{"formula": "Ni₃Ag₂Cu₂", "sg": "No. 12", "xc": "DFT (PBEsol)", "net spin moment [μB/atom]": 0.0}
{"formula": "RuNiPt₅Al", "sg": "No. 25", "xc": "r2SCAN meta-GGA", "ρ [g/cm^3]": 16.80, "nearest-neighbor distance averaged over all atoms [angstrom]": 2.685, "cell parameter a [angstrom]": 4.491, "lattice constant b [angstrom]": 5.417, "unit-cell parameter c [angstrom]": 4.721, "avg. NN distance at the Pt site (12 neighbors) [angstrom]": 2.730}
{"formula": "strontium pyrotantalate (Sr₂Ta₂O₇)", "sg": "No. 36", "xc": "HSE06 hybrid DFT", "calculated band-gap energy [eV]": 4.4, "experiment": "Sr2Ta2O7 (Cmcm): band gap = 4.6 eV"}
{"formula": "InGa₂", "sg": "No. 139", "case": "+3% uniaxial deformation along [100]", "xc": "HSE06 hybrid DFT", "remark": "doubtful: differences from other cells or methods may come from unequal k-meshes, smearings or other settings", "average volume per atom [Å3/atom]": 21}
{"formula": "LaN₂", "sg": "No. 225", "xc": "HSE06 hybrid DFT", "formation energy from the elements [eV atom⁻¹]": 0.9}
{"formula": "Ni2In-type SrF2", "sg": "P63/mmc", "case": "at 3 GPa", "xc": "HSE06 hybrid DFT", "relative change in volume ΔV/V0 [%]": -4.529}
{"formula": "La₂ScTe", "sg": "No. 67", "xc": "DFT (PBEsol)", "average volume per atom [Å3/atom]": 32}
{"formula": "Mo₄CrSi₃", "sg": "No. 140", "xc": "r2SCAN meta-GGA", "formation energy from the elements [eV atom⁻¹]": -0.4}